Calculated properties

In2AlAs3 [P3m1] | GW (G0W0@PBE) | theoretical band gap 0.82 eV
K2TaNbO6 [P4mm], +2% (001) biaxial strain | GW (G0W0@PBE) | theoretical band gap 2.38 eV [lab value: unstrained KTa0.5Nb0.5O3 (alloy): band gap 3.6 eV]
SrCd2S3 [Cmmm] | optB88-vdW | theoretical band gap 0.00 eV
ScAg2In [Fm-3m] | revTPSS | theoretical band gap 0.00 eV
C (carbon) [R-3m], -1.6% (0001) biaxial strain | DFT-LDA | theoretical band gap 0.00 eV [lab value: unstrained C (diamond, Fd-3m): band gap 5.5 eV (bulk)]
LiNb2O5 [Cmcm], on the lattice of LiV2O5 | DFT-LDA | theoretical band gap 0.00 eV
ZnCu [P4mm] | PBE+D3 | theoretical band gap 0.00 eV [lab value: ZnCu (Pm-3m): band gap 0 eV (metallic, no gap)]
wurtzite InN [P63mc], +2.4% uniaxial strain along [0001] | HSEsol | theoretical band gap 0.55 eV [lab value: unstrained InN (P63mc): band gap 0.7 eV (photoluminescence)]